Computed values

Zr$_{2}$TiPtSe$_{8}$ (P2/m), at 3 GPa by r2SCAN+D3(BJ) -> computed band gap 0.0 eV
MoCo$_{4}$Cu (I422) by EAM (force field) -> volume 13 Å³/atom
indium mononitride (InN) (P4$_{2}$/mnm), -0.5% biaxial strain in the (001) plane by DFT-r2SCAN -> volume 16 Å³/atom; vs experiment: unstrained InN (P63mc): volume = 15.39 Å³/atom (diffraction)
NaRuBi$_{2}$O$_{6}$ (R3) by DFT-r2SCAN -> density of states within about 0.2 eV of the Fermi level 0.517 states/eV per atom
YGaSnSi (P4/mmm) by DFT-PBEsol -> bulk modulus 74 GPa
CoPt4Ge3 (I4/mmm) by BLYP -> density of states within about 0.4 eV of the Fermi level 0.597 states/eV per atom, largest spin moment on one atom 1.461 μB
Pb$_{3}$Be$_{3}$S$_{2}$Se$_{4}$ (Cm), -1.5% uniaxial strain along [010] by DFT-r2SCAN -> lattice constant a 15.27 Å, lattice constant b 3.782 Å, lattice constant c 10.37 Å, density 5.707 g/cm³, mean distance to the nearest neighbour 2.330 Å, shortest distance from Pb to its first shell of neighbours 2.679 Å
ordered Hg$_{0.25}$Cd$_{0.75}$S$_{0.75}$Te$_{0.25}$ (R3m) by SOGGA -> shear modulus (Hill average) 14.59 GPa, Young's modulus (Hill average) 40.25 GPa, elastic constant C11 80.42 GPa, elastic constant C12 45.46 GPa, elastic constant C13 40.75 GPa, elastic constant C33 86.90 GPa
PtGe$_{3}$SSe$_{3}$ (Cm) by DFT-r2SCAN (remark: doubtful: it relaxed to a cell whose proportions differ from the given one's by over 8%; without LO-TO splitting) -> top optical phonon 287 cm-1
K$_{2}$GaH$_{5}$ (P4/mmm) by DFT-r2SCAN -> bulk modulus 22 GPa
Li4YSc3Te8 (C2/m) by PET-OMat-S (machine-learned potential) (remark: without LO-TO splitting) -> top optical phonon 305 cm-1
W$_{6}$SnPb (Pm$\bar{3}$) by MACE-MPA-0 (machine-learned potential) -> lowest optical phonon at the zone centre (negative if imaginary) 46.54 cm⁻¹
Fe2IrRh3Pt3 (Cm), +1.5% biaxial strain in the (010) plane, other dimensions held by DFT-PBEsol (remark: not the ground state) -> density of states within about 0.2 eV of the Fermi level 1.270 states/eV per atom, spin polarisation near the Fermi level 4.58 %, largest spin moment on one atom 2.986 μB, energy relative to the unstrained cell 10.93 meV/atom, mean in-plane stress, positive in tension 8.067 GPa
AuCu3-type YSn$_{3}$ (Pm$\bar{3}$m) by rev-vdW-DF2 (remark: doubtful) -> density of states within about 0.2 eV of the Fermi level 0.511 states/eV per atom, mean Fermi velocity 6.903 10⁵ m/s
Zn$_{4}$Ga$_{2}$N (I4$_{1}$/amd), on the lattice of Mg4Ga2N by DFT-r2SCAN -> mean distance to the nearest neighbour 2.343 Å, mean distance from the Zn site to its first shell of neighbours 2.179 Å
Sn$_{2}$ZrPbO$_{6}$ (P4mm), at 2.5 GPa by DFT-HSE06 -> lattice constant a 4.091 Å, lattice constant c 8.258 Å, density 7.590 g/cm³, mean distance to the nearest neighbour 2.116 Å, shortest distance from Zr to its first shell of neighbours 1.988 Å, longest distance from Zr to its first shell of neighbours 2.180 Å
Ag$_{2}$Zn$_{3}$Tl$_{3}$ (R32) by DFT-HSE06 -> density of states within about 0.2 eV of the Fermi level 0.226 states/eV per atom
manganese diboride (MnB$_{2}$) (P6/mmm) by DFT-PBEsol (remark: not the ground state) -> volume 7 Å³/atom; vs experiment: volume = 7.93 Å³/atom (diffraction)
CaBi$_{2}$S$_{4}$ (R$\bar{3}$m) by r2SCAN+D3(BJ) -> volume 25 Å³/atom
Pb4CdSe2Te3 (R3m) by DFT-HSE06 -> computed band gap 0.9 eV
Ga$_{3}$PBi$_{2}$ (P4/mmm) by PET-MAD-S 1.6 (machine-learned potential) -> lowest optical phonon at the zone centre (negative if imaginary) -84.39 cm⁻¹
BaAg$_{2}$GeS$_{4}$ (I222) by DFT-r2SCAN -> elastic Debye temperature 224.0 K
Rh$_{2}$CoAs (I4/mmm), on the lattice of Rh2CoSb by DFT-PBEsol -> net moment 0.6 μB/atom
cobalt cyanamide (CoCN$_{2}$) (P6$_{3}$/mmc) by DFT-r2SCAN -> computed band gap 0.0 eV
vanadium trifluoride (VF$_{3}$) (C2/m) by r2SCAN+D3(BJ) -> density 3.411 g/cm³, mean distance to the nearest neighbour 1.906 Å, lattice constant a 5.389 Å, lattice constant b 8.854 Å, lattice constant c 4.788 Å, β of the conventional cell 113.1 °; vs experiment: VF3 (R-3c): density = 3.363 g/cm³ (292 K)
MgMnSi (P4/nmm) by DFT-PBEsol -> orbital moment of the most magnetic element 0.024 μB, Poisson's ratio (Hill average) 0.266, longitudinal speed of sound in a polycrystal 6.734 km/s, transverse speed of sound in a polycrystal 3.800 km/s, elastic Debye temperature 509.1 K
BaSb$_{3}$ (P2$_{1}$/c) by DFT-HSE06 -> mean electron mass 0.39 m_e
ordered ZnS$_{0.6}$Se$_{0.4}$ (R3m), -0.75% uniaxial strain along [0001] by DFT-r2SCAN -> volume 21 Å³/atom
AuAl$_{8}$ (I4/mmm), +1.5% biaxial strain in the (100) plane by DFT-r2SCAN -> volume 16 Å³/atom
Ba$_{3}$Sr$_{2}$CdO$_{6}$ (C2) by BLYP+D3(BJ) -> computed band gap 2.4 eV
TiNi$_{4}$Pt (F$\bar{4}$3m), at 10 GPa by r2SCAN+rVV10 -> density of states within about 0.2 eV of the Fermi level 0.876 states/eV per atom
GaSnBi (I4mm), +1% biaxial strain in the (100) plane, other dimensions held by DFT-r2SCAN -> density of states within about 0.2 eV of the Fermi level 0.493 states/eV per atom, mean Fermi velocity 11.11 10⁵ m/s, energy relative to the unstrained cell 1.670 meV/atom, mean in-plane stress, positive in tension 0.943 GPa